| crystal | space group | case | theory | cell volume per atom [Å3/atom] | experiment |
|---|---|---|---|---|---|
| L21 Ni₂MnIn | - | - | DFT (PBEsol) | 13.2 | volume = 14.01 Å³/atom (diffraction) |
| orthorhombic BaSrZrSnO₆ | Pmmm | periodic 1/1 multilayer | MACE-MPA-0 (machine-learned potential) | 14.7 | - |